* Pb [Fm-3m]: DFT-r2SCAN lattice constant a 5.001 Å, density 11.01 g/cm³, mean distance to the nearest neighbour 3.536 Å, mean distance from Pb to its 12 nearest neighbours 3.536 Å; vs lab value: a = 4.939 Å (fcc, 293 K), density = 11.35 g/cm³ (rolled)
* CsNiCl3-type CdCsBr3: DFT-PBEsol lattice constant a 7.629 Å, lattice constant c 6.711 Å, density 4.763 g/cm³, mean distance to the nearest neighbour 2.979 Å; vs lab value: a = 7.681, c = 6.726 Å, density = 4.77 g/cm³ (hexagonal)
* Ru3Rh [P-6m2]: DFT-PBEsol lattice constant a 2.691 Å, lattice constant c 8.532 Å, density 12.61 g/cm³, mean distance to the nearest neighbour 2.622 Å
* tetragonal ZrHfCSi [No. 123]: DFT-PBEsol lattice constant a 3.529 Å, lattice constant c 5.024 Å, density 8.221 g/cm³, mean distance to the nearest neighbour 2.496 Å
* tetragonal InBN2 [No. 115], under biaxial strain of -0.5% in the (001) plane: DFT-PBEsol lattice constant a 2.902 Å, lattice constant c 4.661 Å, density 6.501 g/cm³, mean distance to the nearest neighbour 1.770 Å, shortest distance from B to its first shell of neighbours 1.658 Å, longest distance from B to its first shell of neighbours 1.658 Å
* rock salt LiCl: DFT-PBEsol lattice constant a 5.061 Å, density 2.172 g/cm³, mean distance to the nearest neighbour 2.530 Å, mean distance from Li to its 6 nearest neighbours 2.530 Å; vs lab value: a = 5.14 Å (298 K), density = 2.068 g/cm³ (single crystal, 295 K)
* Pd, pressurized to 6 GPa: DFT-PBEsol lattice constant a 3.840 Å, density 12.49 g/cm³, mean distance to the nearest neighbour 2.715 Å, shortest distance from Pd to its first shell of neighbours 2.715 Å, longest distance from Pd to its first shell of neighbours 2.715 Å, change in volume -2.693 %; vs lab value: Pd (cubic, Fm-3m) at ambient pressure: a = 3.89 Å, density = 12 g/cm³ (293 K)
* In2AlNAs2 [I-4m2]: DFT-r2SCAN lattice constant a 3.960 Å, lattice constant c 16.67 Å, density 5.343 g/cm³, mean distance to the nearest neighbour 2.345 Å
* wurtzite GeC, pressurized to 3 GPa: DFT-PBEsol lattice constant a 3.212 Å, lattice constant c 5.285 Å, density 5.953 g/cm³, mean distance to the nearest neighbour 1.969 Å, shortest distance from C to its first shell of neighbours 1.969 Å, longest distance from C to its first shell of neighbours 1.980 Å
* cubic perovskite SnBaO3, pressurized to 20 GPa: DFT-PBEsol lattice constant a 3.990 Å, density 7.951 g/cm³, mean distance to the nearest neighbour 2.160 Å, shortest distance from O to its first shell of neighbours 1.995 Å, longest distance from O to its first shell of neighbours 1.995 Å, change in volume -9.722 %; vs lab value: SnBaO3 (cubic perovskite, Pm-3m) at ambient pressure: a = 4.101 Å (powder, X-ray diffraction); SnBaO3 (cubic, Pm-3m) at ambient pressure: density = 7.24 g/cm³ (298 K)
* tetragonal AuHf2 [No. 139], under biaxial strain of +2.4% in the (001) plane: DFT-PBEsol lattice constant a 3.283 Å, lattice constant c 11.20 Å, density 15.24 g/cm³, mean distance to the nearest neighbour 2.943 Å, shortest distance from Hf to its first shell of neighbours 2.943 Å, longest distance from Hf to its first shell of neighbours 3.283 Å; vs lab value: unstrained AuHf2 (I4/mmm): a = 3.231, c = 11.606 Å (X-ray powder diffraction)
* cubic Fe [No. 225]: DFT-PBEsol (remark: doubtful) lattice constant a 3.403 Å, density 9.416 g/cm³, mean distance to the nearest neighbour 2.406 Å, mean distance from Fe to its 12 nearest neighbours 2.406 Å; vs lab value: Fe (Fm-3m): a = 3.577 Å (nanostructure); Fe (bc cubic, Im-3m): density = 7.86 g/cm³ (293 K)
* cristobalite-type BPO4 [I-4]: DFT-PBEsol lattice constant a 4.380 Å, lattice constant c 6.680 Å, density 2.741 g/cm³, mean distance to the nearest neighbour 1.481 Å; vs lab value: a = 4.341, c = 6.653 Å (H0_7), density = 2.81 g/cm³
* MoP [P-6m2], at 8 GPa: DFT-PBEsol lattice constant a 3.167 Å, lattice constant c 3.151 Å, density 7.700 g/cm³, mean distance to the nearest neighbour 2.414 Å, shortest distance from Mo to its first shell of neighbours 2.414 Å, longest distance from Mo to its first shell of neighbours 2.414 Å; vs lab value: MoP (P-6m2) at ambient pressure: density = 7.34 g/cm³; MoP (WC type, P-6m2) at ambient pressure: a = 3.23, c = 3.2 Å
* tetragonal TiPbO3 [No. 99]: DFT-PBEsol lattice constant a 3.872 Å, density 8.031 g/cm³, mean distance to the nearest neighbour 1.998 Å, shortest distance from Ti to its first shell of neighbours 1.772 Å, longest distance from Ti to its first shell of neighbours 1.965 Å; vs lab value: a = 3.903, c = 4.154 Å (tetragonal perovskite, 293 K), density = 7.97 g/cm³ (tetragonal perovskite)
* 2H-SnS2 [P-3m1], -1% biaxial strain in the (0001) plane: PBE+D3(BJ) lattice constant a 3.631 Å, lattice constant c 5.844 Å, density 4.549 g/cm³, mean distance to the nearest neighbour 2.573 Å, shortest distance from Sn to its first shell of neighbours 2.573 Å, longest distance from Sn to its first shell of neighbours 2.573 Å; vs lab value: unstrained SnS2 (P-3m1): density = 4.49 g/cm³; unstrained SnS2 (berndtite C6, P-3m1): a = 3.639, c = 5.868 Å
* cubic AuK3O [No. 221], pressurized to 4.5 GPa: DFT-r2SCAN lattice constant a 4.980 Å, density 4.442 g/cm³, mean distance to the nearest neighbour 2.696 Å, shortest distance from K to its first shell of neighbours 2.490 Å, longest distance from K to its first shell of neighbours 2.490 Å, change in volume -13.62 %; vs lab value: AuK3O (Pm-3m) at ambient pressure: a = 5.24 Å (X-ray diffraction)
* Rh: DFT-PBEsol lattice constant a 3.779 Å, density 12.66 g/cm³, mean distance to the nearest neighbour 2.672 Å, mean distance from Rh to its 12 nearest neighbours 2.672 Å; vs lab value: a = 3.803 Å (fcc), density = 12.5 g/cm³ (fcc, 298 K)
* tetragonal NiHf2 [No. 140]: DFT-PBEsol lattice constant a 6.349 Å, lattice constant c 5.139 Å, density 13.33 g/cm³, mean distance to the nearest neighbour 2.657 Å; vs lab value: a = 6.405, c = 5.252 Å
* Ge: DFT-PBEsol lattice constant a 5.673 Å, density 5.286 g/cm³, mean distance to the nearest neighbour 2.456 Å, shortest distance from Ge to its first shell of neighbours 2.456 Å, longest distance from Ge to its first shell of neighbours 2.456 Å; vs lab value: a = 5.658 Å (diamond, table headed low temperature), density = 5.35 g/cm³ (diamond, 293 K)
* Cu, pressurized to 6 GPa: DFT-PBEsol lattice constant a 3.528 Å, density 9.609 g/cm³, mean distance to the nearest neighbour 2.495 Å, shortest distance from Cu to its first shell of neighbours 2.495 Å, longest distance from Cu to its first shell of neighbours 2.495 Å, change in volume -3.309 %; vs lab value: Cu (Fm-3m) at ambient pressure: density = 8.92 g/cm³ (annealed); Cu (ccp, Fm-3m) at ambient pressure: a = 3.615 Å
* NbCo2Al [P4/mmm]: DFT-PBEsol lattice constant a 2.766 Å, lattice constant c 6.509 Å, density 7.929 g/cm³, mean distance to the nearest neighbour 2.497 Å
* rutile RuO2, under biaxial strain of +1.5% in the (001) plane: DFT-PBEsol lattice constant a 4.533 Å, lattice constant c 3.056 Å, density 7.037 g/cm³, mean distance to the nearest neighbour 1.952 Å, shortest distance from O to its first shell of neighbours 1.952 Å, longest distance from O to its first shell of neighbours 1.976 Å; vs lab value: unstrained RuO2 (tetragonal, P42/mnm): a = 4.51, c = 3.11 Å, density = 6970 kg/m³ (298 K)
* α-Ta: DFT-PBEsol lattice constant a 3.282 Å, density 17.00 g/cm³, mean distance to the nearest neighbour 2.842 Å, mean distance from Ta to its 8 nearest neighbours 2.842 Å; vs lab value: a = 3.303 Å (body-centered cubic, 293 K), density = 16600 kg/m³ (at STP)
* D022 Ni3Nb: DFT-PBEsol lattice constant a 3.589 Å, lattice constant c 7.389 Å, density 9.383 g/cm³, mean distance to the nearest neighbour 2.538 Å; vs lab value: a = 3.624, c = 7.406 Å (γ'' (body-centred tetragonal))
* antifluorite Mg2Sn [Fm-3m]: DFT-PBEsol lattice constant a 6.743 Å, density 3.625 g/cm³, mean distance to the nearest neighbour 2.920 Å, mean distance from Sn to its 8 nearest neighbours 2.920 Å; vs lab value: a = 6.76 Å (cF12), density = 3.53 g/cm³ (298 K)
* layered α-AlLiO2: DFT-PBEsol lattice constant a 2.805 Å, lattice constant c 14.20 Å, density 3.393 g/cm³, mean distance to the nearest neighbour 1.963 Å, shortest distance from Li to its first shell of neighbours 2.103 Å, longest distance from Li to its first shell of neighbours 2.103 Å; vs lab value: a = 2.799, c = 14.18 Å, density = 3.41 g/cm³ (α)
* B2 ZrRu [Pm-3m], at 6 GPa: DFT-PBEsol lattice constant a 3.201 Å, density 9.734 g/cm³, mean distance to the nearest neighbour 2.772 Å, shortest distance from Zr to its first shell of neighbours 2.772 Å, longest distance from Zr to its first shell of neighbours 2.772 Å, change in volume -2.811 %; vs lab value: ZrRu (CsCl type, Pm-3m) at ambient pressure: a = 3.25 Å
* GaP, pressurized to 2 GPa: DFT-PBEsol lattice constant a 5.395 Å, density 4.259 g/cm³, mean distance to the nearest neighbour 2.336 Å, shortest distance from Ga to its first shell of neighbours 2.336 Å, longest distance from Ga to its first shell of neighbours 2.336 Å, change in volume -2.195 %; vs lab value: GaP (zincblende, F-43m) at ambient pressure: a = 5.447 Å (300 K), density = 4.13 g/cm³ (300 K)
* T2-MgAl2C2 [P-3m1], -2% uniaxial strain along [11-20]: DFT-PBEsol lattice constant a 3.379 Å, lattice constant c 5.788 Å, density 3.011 g/cm³, mean distance to the nearest neighbour 2.082 Å, shortest distance from Al to its first shell of neighbours 1.990 Å, longest distance from Al to its first shell of neighbours 2.207 Å; vs lab value: unstrained MgAl2C2 (P-3m1): a = 3.377, c = 5.807 Å (single crystal, single-crystal X-ray diffraction)
* body-centered cubic Rb: DFT-PBEsol lattice constant a 5.566 Å, density 1.646 g/cm³, mean distance to the nearest neighbour 4.820 Å, shortest distance from Rb to another atom 4.820 Å; vs lab value: a = 5.585 Å (bcc, 0 K), density = 1532 kg/m³ (bcc, 293 K)
* cubic Mg2Si, uniaxial strain ∥ [111]: -1.6%: DFT-PBEsol lattice constant a 6.303 Å, density 2.035 g/cm³, mean distance to the nearest neighbour 2.702 Å, shortest distance from Mg to its first shell of neighbours 2.702 Å, longest distance from Mg to its first shell of neighbours 2.738 Å, mean transverse strain 0.322 %; vs lab value: unstrained Mg2Si (cubic, Fm-3m): density = 1.94 g/cm³ (298 K); unstrained Mg2Si (fluorite, Fm-3m): a = 6.39 Å (X-ray powder diffraction)